[HSE06 hybrid DFT] rhombohedral Bi2GeTe4 (R-3m, no. 166), -0.5% uniaxial strain parallel to [0001]: calculated energy band gap = 0.99 eV [lab value: unstrained Bi2GeTe4 (R-3m): band gap = 0.18 eV]
[DSH] rhombohedral Ba2BiO6Ta (R-3, no. 148), 20 GPa: calculated energy band gap = 3.80 eV [lab value: Ba2BiO6Ta (R-3): band gap = 3.2 eV (film, 40 nm, optical absorption)]
[WC] trigonal CsF6LiZr (P312, no. 149): calculated energy band gap = 7.02 eV
[r2SCAN meta-GGA] monoclinic GaIn3PSb3 (Pm, no. 6), +4.5% [001]/[010] shear strain: calculated energy band gap = 0.00 eV
[HSE06 hybrid DFT] rhombohedral Fe3Nb2Sn2 (R3m, no. 160), at the lattice parameters of Nb2Ru3Sn2: calculated energy band gap = 1.18 eV
[DFT (PBEsol)] monoclinic barium metaniobate (BaNb2O6) (C2/m, no. 12), -1.6% uniaxial strain parallel to [001]: calculated energy band gap = 3.36 eV [lab value: unstrained BaNb2O6 (C2221): band gap = 3.84 eV (powder, diffuse reflectance)]
[MGGAC] Ta2Nb2AsSb3 (Pmm2): calculated energy band gap = 0.00 eV
[r2SCANh] HgZnSSe (R3m), -1% biaxial strain in the (0001) plane: calculated energy band gap = 0.63 eV
[HISS] cubic LiRhSnZr (F-43m, no. 216): calculated energy band gap = 1.86 eV
[MS-B86bl] zinc blende gallium monophosphide: calculated energy band gap = 1.86 eV [lab value: band gap = 2.26 eV (approximate)]
[AM05] orthorhombic HI3Rb4 (Cmmm, no. 65): calculated energy band gap = 3.25 eV
[DFT (PBEsol)] B2 W0.5Mo0.5: calculated energy band gap = 0.00 eV